ilmenite-type MnNiO3 in R-3, no. 148, +1.6% biaxial strain in the (0001) plane; DFT (PBEsol); magnetic moment: 0.20 μB/atom [lab value: unstrained MnNiO3 (R-3): saturation moment per atom 0.088 μB (298 K, room temperature, not ground state)]
ZrTi2TaVN5 in Imm2, no. 44, -3% uniaxial strain along [001]; DFT (r2SCAN); magnetic moment: 0.18 μB/atom
K2VSi3O9 in R3; DFT (r2SCAN); magnetic moment: 0.07 μB/atom
YbReMnSb2 in P3m1, at 1 GPa; DFT (PBE) (remark: 4f moments left out); magnetic moment: 0.46 μB/atom
tantalum chromium nitride (TaCrN2) in Pmm2, no. 25; DFT (PBE) (remark: doubtful); magnetic moment: 0.06 μB/atom
Fe2PtNi9 intermetallic in P4/mmm, no. 123; DFT (PBE); magnetic moment: 0.94 μB/atom
double perovskite Ba2CoWO6, +0.75% biaxial strain in the (001) plane; r²SCAN+rVV10; magnetic moment: 0.30 μB/atom [lab value: unstrained Ba2CoWO6 (Fm-3m): saturation moment per atom 0.21 μB (in a saturating field, 1.6 K, pulsed-field magnetization)]
strontium copper cobalt oxide (Sr2CuCoO6) in P4/mmm, no. 123; DFT (PBEsol); magnetic moment: 0.30 μB/atom
inverse Heusler Mn2CoSb; DFT-LDA; magnetic moment: 1.00 μB/atom [lab value: saturation moment per atom 0.98 μB (polycrystal, 5 K, SQUID)]
Fe2PCl, two-dimensional (2D) nanosheet, +1% uniaxial strain along a shortest lattice vector, other dimensions held; LDA (VWN); magnetic moment: 1.03 μB/atom
bismuth vanadium selenide (BiVSe4) in Cm, no. 8, at 1 GPa; r²SCAN+rVV10; magnetic moment: 0.11 μB/atom
FeCoPtNi intermetallic in Pmmm, no. 47, +2.4% biaxial strain in the (010) plane, other dimensions held; DFT (PBEsol); magnetic moment: 1.41 μB/atom [lab value: unstrained Fe0.25Co0.25Ni0.25Pt0.25 (alloy, Fm-3m): saturation moment per atom 1.456 μB (50 K, isothermal magnetization curve)]
iron germanide (Fe13Ge3) in Pm-3m, no. 221; DFT (PBEsol); magnetic moment: 1.56 μB/atom
barium manganese iron oxide (Ba2MnFeO5) in Fmmm, no. 69; DFT (r2SCAN); magnetic moment: 0.08 μB/atom
CrVO4-type PVO4 in Cmcm, -2.4% uniaxial strain along [100]; PW91 (remark: not the ground state); magnetic moment: 0.33 μB/atom
K6V2O7 in P21/c; PBE+U; magnetic moment: 0.00 μB/atom